Simulation summary

PbFCl-type BaFBr by PET-OMAD-S (machine-learned potential) => Hill shear modulus 17.28 GPa, VRH Young's modulus 45.28 GPa, single-crystal elastic constant C11 64.05 GPa, single-crystal elastic constant C12 25.67 GPa, single-crystal elastic constant C13 31.85 GPa, single-crystal elastic constant C33 51.30 GPa; vs experiment: C11 71.3 GPa (sound velocities), C12 25 GPa (sound velocities), C13 34.3 GPa (sound velocities), C33 55.4 GPa (sound velocities)